[GFN1-xTB (tight binding)] hexagonal TaW3Se8 (#187), under uniaxial strain of -2% in the [11-20] direction: atomic volume = 18 A^3/atom
[rev-vdW-DF2] orthorhombic Lu3ZrAs4 (#65): atomic volume = 22 A^3/atom
[PET-MAD-S 1.6 (machine-learned potential)] tetragonal B2PAs (#122), under uniaxial strain of +0.8% in the [001] direction: atomic volume = 13 A^3/atom
[MACE-MPA-0+D3(BJ) (machine-learned potential)] InGa3Al4As8 (R3m): atomic volume = 23 A^3/atom
[SevenNet-l3i5 (machine-learned potential)] MnPt15 (Pm-3m): atomic volume = 16 A^3/atom
[PBEsol] orthorhombic La2Pd2Al (#43): atomic volume = 22 A^3/atom
[rVV10] monoclinic C6H8As8S8 (#12), under 3 GPa pressure: atomic volume = 16 A^3/atom
[r2SCAN+rVV10] rhombohedral ZnMn2TiO6 (#146), +0.75% (0001) biaxial strain: atomic volume = 10 A^3/atom
[LDA] hexagonal IrNi5 (#189): atomic volume = 11 A^3/atom
[PET-OMat-S (machine-learned potential)] orthorhombic Mo2TiVO8 (#65) (remark: not the ground state; doubtful: it relaxed to a cell whose proportions differ from the given one's by over 8%): atomic volume = 11 A^3/atom
[r2SCAN+D3(BJ)] monoclinic C4H12AuN2O6 (#15): atomic volume = 8 A^3/atom
[r²SCAN] trigonal Cd3ZnS3Te (#156), under uniaxial strain of +2% in the [11-20] direction: atomic volume = 26 A^3/atom
[r²SCAN] orthorhombic ScBiO4 (#65): atomic volume = 13 A^3/atom
[r²SCAN] rhombohedral Mg2MoInO6 (#146), +2% (0001) biaxial strain: atomic volume = 11 A^3/atom
[PBEsol] B2AsBi (R3m): atomic volume = 17 A^3/atom
[HSE06+D3] CClN (Imm2): atomic volume = 23 A^3/atom [measured: CClN (Pmmn): volume 21.63 Å³/atom (diffraction)]